CaCr2Se4 (P2/m, no. 10) | DFT (r2SCAN) (remark: the magnetic order is undecided) | magnetization M: 0.86 Bohr magnetons per atom
CoLa4O8 (Cmmm, no. 65) | r²SCAN+U | theoretical density: 6.88 g/cm³ | energy relative to competing phases: 66 meV atom⁻¹
Al2Co3Fe (P-3m1, no. 164), double counting: fixed, bands: r2scan, kelvin: 600 | r²SCAN+DMFT at 600 K with a fixed double counting, paramagnetic | energy gap from paramagnetic DMFT: 0.0 eV | largest long-lived local moment along one axis in paramagnetic DMFT: 2.52 Bohr magnetons | largest unscreened (instantaneous) local moment along one axis within DMFT: 2.75 Bohr magnetons
Zr7Ni3 (P63mc) | DFT (r2SCAN) (remark: the crystal is unstable) | −ΔE_rxn for H2 uptake: 2.01 eV per molecule
Ag2NiO2 (C2/m) | DFT (r2SCAN) | formation enthalpy: -0.61 eV/atom
Co5GaMn6 (P3m1, no. 156) | DFT (r2SCAN) | magnetization M: 1.50 Bohr magnetons per atom
YScS2 (R-3m) | DFT (r2SCAN) | formation enthalpy: -2.18 eV/atom
orthorhombic CrO4V, transition: Néel | HSE06 fit to orders | molecular-field Néel point (HSE06 fit to ordered spin states): 48 K | Curie-Weiss temperature from HSE06 energy mapping: -40 K | HSE06 spin-wave bandwidth from exchange constants fitted to magnetic orderings: 11 meV | magnon speed from a fit to HSE06 energies of magnetic configurations: 3.3 km s⁻¹
OsRu (P-6m2, no. 187) | DFT (r2SCAN) | formation enthalpy: -0.01 eV/atom
RhTeY (F-43m, no. 216) | DFT (r2SCAN) | bulk modulus B0: 106 GPa
CoMn2Sn (Imm2, no. 44) | DFT (r2SCAN) | G-modulus: 43 GPa | Young's modulus of elasticity: 113 GPa
ZrFe6Sn6 (P6/mmm) | r²SCAN+DMFT at 600 K with a fixed double counting | proportion of states on the magnetic ions at the poorer edge of the DMFT band gap, defined as 0 if the gap is absent or set by a broad band: 0.00 %
CsHgTe (Immm) | G0W0@HSE06 with spin-orbit coupling | E_inv (G0W0, negative for inverted bands): 1.49 eV | G₀W₀ margin of the topological class: 1.49 eV
CaIn2Rh (Pnma, no. 62) | DFT (r2SCAN) | G-modulus: 33 GPa | Young's modulus of elasticity: 85.9 GPa
NiAs-type CrSb (P63/mmc) | DFT (r2SCAN) | formation enthalpy: -0.15 eV/atom; vs lab value: formation enthalpy = -5.999 kJ/mol (powder, 298 K, high-temperature direct synthesis calorimetry)
NbSi(111) (Cmcm, no. 63) | DFT (r2SCAN) | γ_surf: 1.40 J m-2
B6CoCr9 (I4/m, no. 87) | DFT (r2SCAN) | G-modulus: 192 GPa | Young's modulus of elasticity: 439 GPa
O3-NaO2Ti (R-3m, no. 166) | DFT (r2SCAN) | theoretical density: 4.02 g/cm³ | energy relative to competing phases: -4 meV atom⁻¹ | cohesive energy: 5.56 eV/atom | D(EF): 0.29 per eV per atom
Al3IrTi2 (P6_3/mmc, no. 194) | DFT (r2SCAN) | formation enthalpy: -0.71 eV/atom
AsMgNa (P4/nmm, no. 129) | hybrid DFT (HSE06) | calculated Eg (direct): 1.82 eV
Cs2O2Sn (P-1, no. 2) | r²SCAN+rVV10 | formation enthalpy: -1.58 eV/atom
Ag3NbTe4 (P-43m, no. 215) | r²SCAN+rVV10 | G-modulus: 11 GPa | Young's modulus of elasticity: 29 GPa
Bi3Sb2Te2 (C2/m, no. 12) | r²SCAN+rVV10 | calculated band gap: 0.00 eV
AlCdSbTe (R3m, no. 160) | hybrid DFT (HSE06) | cell volume per atom: 32.0 Å^3/atom